Calculated properties

LDA (VWN) gives wurtzite BeSe in P63mc a direction-averaged hole mass m_h (harmonic mean) of 0.436 m0.
r²SCAN+rVV10 predicts that the Ru-Pt compound Ru₂Pt in P3̄m1 has a density of electronic states g(E) within roughly 0.2 eV on either side of the Fermi level of 0.999 states/eV per atom and a mean carrier speed at the Fermi energy of 5.401 10⁵ m/s.
PET-OMAD-S (machine-learned potential) predicts that the calcium zinc phosphide CaZn₂P₂ in P3̄m1 (remark: without LO-TO splitting) has a maximum zone-center phonon frequency (no LO-TO splitting) of 291 1/cm.
DFT-r2SCAN gives the lanthanum aluminum germanide LaAlGe in I4₁md (remark: doubtful) a density of electronic states g(E) within roughly 0.2 eV on either side of the Fermi level of 0.190 states/eV per atom.
DFT (LDA) predicts that the Ni-W-Mo-Al compound NiWMoAl in F4̄3m has a volume of 13.8 Å^3/atom.
PET-OMAD-S (machine-learned potential) predicts that Ge₅C in I4̄m2 (remark: without LO-TO splitting) has a maximum zone-center phonon frequency (no LO-TO splitting) of 518 1/cm.
In experiments on unstrained BN (hexagonal, P63/mmc), the band gap is 6.4 eV (approximate). mBJ predicts that BN in Fmm2 (+3% equibiaxial strain in (010)) has a theoretical bandgap of 4.85 eV.
rVV10 predicts that the potassium lanthanum sulfide KLaS₂ in R3̄m (at a pressure of 4.5 GPa) has an electron effective mass of 0.56 m0.
In experiments on RbBr (Fm-3m), the shear modulus is 6.5 GPa (polycrystal, 298 K), the Young's modulus is 17 GPa (polycrystal, 298 K), the C11 is 31.51 GPa (300 K), the C12 is 4.672 GPa (300 K) and the C44 is 3.88 GPa (single crystal, 300 K). PET-OMAD-S (machine-learned potential) gives rock-salt RbBr in Fm-3m a Voigt–Reuss–Hill shear modulus of 6.79 GPa, a polycrystalline Young's modulus (Hill) of 17.24 GPa, an elastic stiffness c11 of 31.12 GPa, an elastic stiffness c12 of 3.10 GPa, an elastic stiffness c44 of 3.99 GPa and a Γ-point frequency of the computational cell's topmost phonon branch of 85.78 1/cm.
Experiment gives HfB2 (P6/mmm) a volume of 9.90 Å³/atom (diffraction). DFT-PBE gives AlB2-type HfB₂ a volume of 9.9 Å^3/atom.
DFT-PBEsol predicts that K₈TeSe₃ in Pm3̄m has a v_t (polycrystal) of 1.838 km s⁻¹ and a θ_D from the mean sound velocity of 180.5 K.
As measured, Ta (Im-3m) at ambient pressure has a volume of 18.06 Å³/atom (diffraction). optB88-vdW gives bcc Ta (at a pressure of 4.5 GPa) a volume of 17.8 Å^3/atom.